Within BEEF-vdW, LaNiRuGe2 in F222 is found to have a mean atomic volume of 18.5 Å^3/atom.
hexagonal WC in P-6m2 was studied in r²SCAN, where its mean atomic volume equals 10.4 Å^3/atom. Measurements on it find a volume of 10.38 Å³/atom (diffraction).
ZrTi$_2$MoZn$_2$ in No. 65 was studied in AM05, where its mean atomic volume equals 16.1 Å^3/atom.
Cd2Zn3TeSSe3 in Pm was studied in GGA-PBEsol, where its mean atomic volume equals 25.0 Å^3/atom.
Within LAK, Mg3HfTiMnN6 in C2 is found to have a mean atomic volume of 10.2 Å^3/atom.
Within HSE06+D3, MgSb$_2$F$_8$ in No. 12 is found to have a mean atomic volume of 14.4 Å^3/atom.
Within GGA-PBEsol, K$_2$Na$_2$HgAs$_2$ in No. 166 is found to have a mean atomic volume of 32.8 Å^3/atom.
Within r²SCAN, Al9NiPt5 in R3 is found to have a mean atomic volume of 15.6 Å^3/atom.
Within GGA-PBEsol, PtNiSi$_2$ in No. 11 is found to have a mean atomic volume of 13.4 Å^3/atom.
Within SevenNet-l3i5 (machine-learned potential), FeIr$_2$Pd in No. 166 is found to have a mean atomic volume of 14.0 Å^3/atom.
Ge$_3$Se$_2$O$_4$ in No. 1 was studied in r²SCAN, where its mean atomic volume equals 17.8 Å^3/atom.
Within MACE-MPA-0 (machine-learned potential), Zr3Ti2Ag in P4/mmm is found to have a mean atomic volume of 20.3 Å^3/atom.
Sb4Se3Te3 in Immm was studied in GGA-PBEsol, where its mean atomic volume equals 27.9 Å^3/atom.
Mg2LaPt2 in Fmmm was studied in GGA-PBEsol, where its mean atomic volume equals 20.7 Å^3/atom.
Within GGA-PBEsol, VMo in Pm-3m is found to have a mean atomic volume of 14.0 Å^3/atom.
AgSCO$_3$F$_3$ in No. 148 was studied in SevenNet-l3i5+D3(BJ) (machine-learned potential), where its mean atomic volume equals 14.7 Å^3/atom. Measurements on AgSCO3F3 (R-3) find a volume of 14.78 Å³/atom (100 K, diffraction).
Within rev-vdW-DF2, Ga$_4$Ge$_4$Te$_3$S in No. 6 is found to have a mean atomic volume of 27.0 Å^3/atom.
MgGeP2 in Fdd2 was studied in DFT-LDA, where its mean atomic volume equals 21.5 Å^3/atom.
Zr$_2$NbSb in No. 123 was studied in GGA-PBEsol, where its mean atomic volume equals 20.4 Å^3/atom.
Within HSE, Cd$_2$SeTe in No. 26 is found to have a mean atomic volume of 32.1 Å^3/atom.
Within HSE, Ca2MgAsSb in Cmc21 is found to have a mean atomic volume of 28.0 Å^3/atom.
Os$_3$O$_6$BrCl$_5$ in No. 42 was studied in rev-vdW-DF2 (remark: doubtful: it relaxed to a cell whose proportions differ from the given one's by over 8%), where its mean atomic volume equals 19.4 Å^3/atom.
Rh3Pt in I4/mmm was studied in r²SCAN, where its mean atomic volume equals 14.1 Å^3/atom.
Within GGA-PBEsol, KSrCaBiO$_5$ in No. 44 is found to have a mean atomic volume of 16.1 Å^3/atom.